Formula, Space group, Case, Functional, Remark, Magnetic moment per atom [μ_B/atom], expt.
LiCo2BiO4, P4/nmm, -, r2SCAN meta-GGA, -, 0.00, -
CoPtPdRu, Pmmm, in the unit cell of CoPtPdNi, DFT (PBE), -, 0.64, -
HfVO4, P4/mmm, at 3 GPa, DFT (PBEsol), -, 0.17, -
hcp Co, P6_3/mmc, -, DFT (PBE), -, 1.62, saturation moment per atom = 1.72 μB (bulk)
FeCoPtNi, P4mm, -, DFT (PBEsol), -, 1.41, "FeCoPtNi (alloy, Fm-3m): saturation moment per atom = 1.452 μB (50 K, isothermal magnetization)"
FeCo2Ni, P-6m2, -, DFT (PBEsol), -, 1.53, -
Pb2FeNbO6, Pmm2, -, DFT (PBE), -, 0.50, -
FePtNi, P3m1, biaxially strained by +1% in the (0001) plane, optB86b-vdW, -, 1.25, -
CoRu3Si4, Pm, uniaxial [100] strain of +0.75%, DFT (PBE), -, 0.06, -
MgNiAsCl, P-6m2, -, DFT (PBEsol), doubtful, 0.21, -
Pb2SbVO6, P4/mmm, -, DFT (PBEsol), -, 0.16, -
Bi2Mn2O3Se2, I4/mmm, -, r²SCAN+rVV10, not the ground state, 1.11, -
Fe3Co2NiB2, P2_1, -, DFT (PBE), -, 1.15, -
Ti9MnO20, C2/m, -, PBE+U, -, 0.10, -
CoCuAl, P3m1, -, DFT (PBE), -, 0.39, -
Rb4VS4, P-43m, biaxially strained by +2% in the (110) plane, r2SCAN meta-GGA, -, 0.11, -